Within PET-OMAD-S (machine-learned potential), Pb6SeTe5 [C2/m] (remark: without LO-TO splitting) is found to have a highest optical phonon frequency at Γ of 116 1/cm.

Within PBEsol, H1 Li1 [Fm3̄m] (remark: without LO-TO splitting) is found to have a highest optical phonon frequency at Γ of 622 1/cm. As measured, it has a highest zone-centre phonon of 592.4 cm⁻¹.

Ta3Nb5N8 [Pm] was studied in PET-OMAD-S (machine-learned potential) (remark: without LO-TO splitting), where its highest optical phonon frequency at Γ equals 662 1/cm.

Within MACE-MPA-0 (machine-learned potential), I2 K1 Tl1 [P3̄m1] (remark: without LO-TO splitting) is found to have a highest optical phonon frequency at Γ of 101 1/cm.

1T-TaSe2 [P-3m1] (-0.75% biaxial strain in the (0001) plane) was studied in PBE+D3(BJ) (remark: without LO-TO splitting), where its highest optical phonon frequency at Γ equals 272 1/cm.

Within rigid-ion Morse (force field), Ca2TiSnO6 [P4/mmm] (remark: without LO-TO splitting) is found to have a highest optical phonon frequency at Γ of 836 1/cm.

Within PBEsol, Br2 I1 Na1 Sn1 [P4/mmm] (remark: without LO-TO splitting) is found to have a highest optical phonon frequency at Γ of 108 1/cm.

N2 S1 Sn2 [Immm] was studied in revPBE (remark: without LO-TO splitting), where its highest optical phonon frequency at Γ equals 661 1/cm.

Within PBE, wurtzite InP (under 1.5 GPa pressure) (remark: without LO-TO splitting) is found to have a highest optical phonon frequency at Γ of 324 1/cm. In experiments on InP (zinc blende, F-43m) at ambient pressure, the highest zone-centre phonon is 302 cm⁻¹ (confocal micro-Raman).

Al2 N1 P1 [P3m1] (under 10 GPa pressure) was studied in PET-OMat-S (machine-learned potential) (remark: without LO-TO splitting), where its highest optical phonon frequency at Γ equals 699 1/cm.

Within PET-OMat-S (machine-learned potential), Cu1 Ru1 Ti2 [P4mm] (remark: without LO-TO splitting) is found to have a highest optical phonon frequency at Γ of 294 1/cm.

Co3 Fe2 Ni3 [P4̄m2] was studied in PET-OMat-S (machine-learned potential) (remark: without LO-TO splitting), where its highest optical phonon frequency at Γ equals 275 1/cm.

Within PET-OMat-S (machine-learned potential), C1 Ge1 Si2 [P3m1] (remark: without LO-TO splitting) is found to have a highest optical phonon frequency at Γ of 678 1/cm.

Ba1 Cd1 F1 P1 [P4/nmm] (+4.5% (001) biaxial strain, out-of-plane dimension fixed) was studied in LDA (remark: without LO-TO splitting), where its highest optical phonon frequency at Γ equals 270 1/cm.

Within PBEsol, Be1 Pt2 Si1 [Fm3̄m] (remark: without LO-TO splitting) is found to have a highest optical phonon frequency at Γ of 311 1/cm.

Within PET-OMat-S (machine-learned potential), CsCl-type AuLi (remark: without LO-TO splitting) is found to have a highest optical phonon frequency at Γ of 322 1/cm.

Within MACE-MPA-0 (machine-learned potential), In2 O1 Te1 [Ama2] (remark: doubtful: it relaxed to a cell whose proportions differ from the given one's by over 8%; without LO-TO splitting) is found to have a highest optical phonon frequency at Γ of 490 1/cm.

Cd1 Hg2 Se3 [Imm2] was studied in RPBE (remark: without LO-TO splitting), where its highest optical phonon frequency at Γ equals 180 1/cm.

GaAlP2 [Pmc21] (+1.2% uniaxial strain along [001]) was studied in PBEsol (remark: without LO-TO splitting), where its highest optical phonon frequency at Γ equals 431 1/cm.

Within SevenNet-l3i5 (machine-learned potential), ordered In₀.₅Al₀.₅Sb [Pmn2₁] (+1.5% (100) biaxial strain, out-of-plane dimension fixed) (remark: without LO-TO splitting) is found to have a highest optical phonon frequency at Γ of 248 1/cm.

Within SevenNet-l3i5 (machine-learned potential), Hf1 La2 O6 Pb1 [R3̄] (remark: without LO-TO splitting) is found to have a highest optical phonon frequency at Γ of 623 1/cm.

Within PET-OMat-S (machine-learned potential), F4 Mg1 Ni1 [Cmmm] (remark: without LO-TO splitting) is found to have a highest optical phonon frequency at Γ of 501 1/cm.

alpha-GeTe [R3m] (+2.4% uniaxial strain along [0001], other dimensions held) was studied in PBEsol (remark: without LO-TO splitting), where its highest optical phonon frequency at Γ equals 133 1/cm. In experiments on unstrained GeTe (rhombohedral ferroelectric, R3m), the highest zone-centre phonon is 127 cm⁻¹ (Raman scattering).

Within PBEsol, Ba1 Nb1 O6 Sr1 Ti1 [F4̄3m] (remark: without LO-TO splitting) is found to have a highest optical phonon frequency at Γ of 759 1/cm.